Simulation summary

formula  space group  system  theory  remark  result  expt.
Ti2FeCo3Sn2  Pn-3m  (210) surface  r2SCAN meta-GGA  -  surface energy 2.0 J/m2  -
tetragonal GeTe  I4/mmm  -  DFT (PBEsol)  -  volume 28 Å³/atom  GeTe (Fm-3m): volume = 26.81 Å³/atom (diffraction)
orthorhombic Zr3SiC  Cmcm  -  r2SCAN meta-GGA  -  density 6.04 g/cm³; energy above competing phases 28 meV/atom; cohesive energy 6.75 eV/atom; states at Fermi level 0.52 per eV per atom  -
BaSrNF  R3m  -  r2SCAN+rVV10  -  formation energy -2.1 eV/atom  -
ScPa3N4  P4/nmm  -  r2SCAN meta-GGA  -  magnetic moment 0.0 μB/atom  -
tetragonal CsKLiCuTe2  P-4m2  -  HSEsol  -  calculated least direct gap 1.97 eV; calculated band gap with spin-orbit coupling 1.71 eV; density 4.64 g/cm³; energy above competing phases 48 meV/atom  -
monoclinic ZnBeSnGeN4  Pc  (230) face  r2SCAN meta-GGA  may be polar  surface energy 1.8 J/m2  -
rhombohedral GdSc15O24  R-3  -  HSE06 hybrid DFT  -  calculated band gap 5.6 eV  -
cubic Ni6IrCu  Fm-3m  (111) face  r2SCAN meta-GGA  -  surface energy 2.1 J/m2  -
orthorhombic K2MgTiO4  Pca21  -  r2SCAN+rVV10  -  formation energy -2.7 eV/atom  -
orthorhombic BaLaSiO3N  P212121  (011) face  r2SCAN meta-GGA  -  ionization potential 3.8 eV  -
rhombohedral Mo24Se31  R3  -  r2SCAN meta-GGA  the magnetic order is undecided  magnetic moment 0.0 μB/atom  -
tetragonal SrTa2O6  P4/m  -  HSE06 hybrid DFT  -  volume 13 Å³/atom  SrTa2O6 (Pnma): volume = 13.12 Å³/atom (diffraction)
rhombohedral CsCu5O3  R-3m  -  r2SCAN+U+rVV10  -  density 4.43 g/cm³; energy above competing phases 91 meV/atom  -
triclinic YHf5Zr10O29F  P1  -  r2SCAN meta-GGA  -  magnetic moment 0.0 μB/atom  -
rhombohedral Sc7O3N4  R-3m  (01-18) face  r2SCAN meta-GGA  -  surface energy 1.7 J/m2  -
hexagonal Zr3CuBe5  P-62m  -  r2SCAN meta-GGA  -  shear modulus 84 GPa; Young's modulus 206 GPa  -
Pb3Er8Bi5Te24  Cm  -  r2SCAN+rVV10  -  volume 34 Å³/atom  -
trigonal SiSe2  P-3m1  -  r2SCAN+rVV10  -  density 4.75 g/cm³; energy above competing phases 109 meV/atom; cohesive energy 3.80 eV/atom  SiSe2 (Ibam): density = 3.65 g/cm³; SiSe2 (phase not stated): cohesive energy = 3.61 eV per atom (heats of formation)
orthorhombic KScGeO4  Pnma  (010) face  r2SCAN+rVV10  -  ionization potential 5.8 eV  -
Mg2ZnBeTe4  I-4  -  r2SCAN+rVV10  -  density 4.53 g/cm³; energy above competing phases 28 meV/atom; cohesive energy 3.14 eV/atom  -
rhombohedral Sn4Sb3  R-3m  -  r2SCAN+rVV10  -  formation energy 0.0 eV/atom  -
rhombohedral In4Ga3O9(AsO4)  R-3  -  r2SCAN+rVV10  -  formation energy -1.8 eV/atom  -
monoclinic LiMg2CdAlS5  C2  Ag_{Cd} defect  r2SCAN+rVV10, against HSE06's band edges  -  defect's acceptor level, above the valence-band top 1.69 eV; peak energy of the acceptor's emission 2.08 eV; defect's classical barrier to capture 2.71 eV  -